formula, symmetry, system, method, remark, volume [Å³ per atom], lab value
Na2H2ClF3, "Pm, #6", +1.5% biaxial strain in the (001) plane, PBEsol, -, 14.7, -
Sc2C (discandium carbide), "R-3m, #166", -, PET-MAD-S 1.6 (machine-learned potential), -, 17.6, -
PdPtFeTa, "I-4m2, #119", +1% biaxial strain in the (001) plane, HSEsol, -, 14.7, -
LaScCo4Ni2C2, I4/mmm, -, PBEsol, -, 11.6, -
Hg4BeSe5, "I-4, #82", +2% biaxial strain in the (001) plane, PET-OMAD-S (machine-learned potential), -, 26.1, -
Zn2HgMg2O5, "R3m, #160", -, PBEsol+D3(BJ), -, 12.6, -
baddeleyite (zirconium oxide), -, -, PET-OMat-S (machine-learned potential), -, 12.0, volume 11.88 Å³/atom (diffraction)
NbW3C2N2, "Pmm2, #25", -, PET-OMat-S (machine-learned potential), -, 10.7, -
NiPtNb2, "Cmmm, #65", -, vdW-DF2, -, 16.6, -
Rh2IrTi, "P4/mmm, #123", -, r²SCAN+SOC, -, 14.1, -
Al3LiY3Ge2, "P-62m, #189", -, HSE03, -, 20.0, -
CdAuCuGeS3Te, "P1, #1", at 2 GPa, PBEsol, -, 21.6, -
PdCuV6, "Pm-3, #200", -, LDA, -, 12.6, -
ordered Sn0.25Ge0.125Si0.625, "P-42m, #111", -, r2SCAN, -, 23.8, -
HfRu4VN6, P3m1, -, r2SCAN, -, 10.1, -
AgCuFr2O4, "Amm2, #38", -, AM05+U, -, 24.2, -
Fe5Nb, "F-43m, #216", at 6 GPa, r²SCAN+rVV10, -, 12.4, -
ZnO (zinc(II) oxide), "F-43m, #216", -1.2% uniaxial strain along [001], PBEsol, -, 11.8, "unstrained ZnO (P63mc): volume 11.90 Å³/atom (298 K, diffraction)"
NaBrF2, "P6_3/mmc, #194", at 16 GPa, r2SCAN, -, 13.8, -
Ag4Rh, "I4/m, #87", -1.2% uniaxial strain along [001], HSE06, -, 16.7, -
Mg2OS, "Pmmn, #59", -, mBEEF, -, 13.7, -
ZnMg4S2SeTe2, "Cm, #8", -, PET-OMat-S (machine-learned potential), -, 27.2, -
In2CdSiO6, "R3, #146", +0.75% biaxial strain in the (0001) plane, PBEsol, -, 11.5, -
GaInPAs, "R3m, #160", -4.5% biaxial strain in the (0001) plane, HSE06, -, 22.7, -
IrO2 (iridium dioxide), "P4_2/mnm, #136", -2% uniaxial strain along [110], mBEEF, -, 10.4, unstrained IrO2 (P42/mnm): volume 10.68 Å³/atom (diffraction)
BaHSCl, P63mc, -, PET-OMAD-S (machine-learned potential), -, 25.2, -
Li2GeSSe2, "Cmc2_1, #36", -, HSE06, -, 22.7, -
CH4, I-43m, at 0.5 GPa, r²SCAN+D3(BJ), doubtful: two programs disagree under rVV10, 8.4, -
Au2Ga2Se3S, Cm, -, PBEsol, -, 25.1, -
Cd2Hg2ZnSe5, R3m, -, optB88-vdW, -, 29.2, -
NbTi5C3N3, "P3m1, #156", -, HISS, -, 9.7, -
Ba4N2HI, "R-3m, #166", -, MACE-MPA-0 (machine-learned potential), -, 28.5, -